Calculated properties

ZrTb3Rb3S8 (R-3m) was studied in r²SCAN+rVV10, where its V/N equals 28.1 Å³ per atom.
Within DFT-r2SCAN, Cd2MgYb (Fm-3m) is found to have a V/N of 23.1 Å³ per atom.
ReK2I2Cl4 (I4/mmm) was studied in r²SCAN+rVV10, where its V/N equals 30.6 Å³ per atom.
Within r²SCAN+rVV10, Hg2Rb3Cl5F2 (I4/mmm) is found to have a V/N of 28.0 Å³ per atom.
Within DFT-r2SCAN, La4C2N5 (C2/m) is found to have a V/N of 14.5 Å³ per atom.
Bi2GaIn8 (Immm) was studied in DFT-r2SCAN, where its V/N equals 27.7 Å³ per atom.
Within DFT-r2SCAN, U2PaLi3Se6 (C2/m) is found to have a V/N of 23.9 Å³ per atom.
GeSe (germanium selenide) (Pmmn) was studied in DFT-r2SCAN, where its V/N equals 23.7 Å³ per atom. In experiments on GeSe (Pnma), the volume is 22.57 Å³/atom (diffraction).
Within r²SCAN+rVV10, C6H4CuN6O2 (P2_1/m) is found to have a V/N of 11.5 Å³ per atom. As measured, it has a volume of 11.82 Å³/atom (120 K, diffraction).
CuSrLiF6 (P312) was studied in DFT-r2SCAN, where its V/N equals 13.1 Å³ per atom.
CuBaP2 (P2/m) was studied in DFT-r2SCAN, where its V/N equals 23.5 Å³ per atom.
Li4Mn3V(PO4)4 (Pm) was studied in r²SCAN+U, where its V/N equals 10.7 Å³ per atom.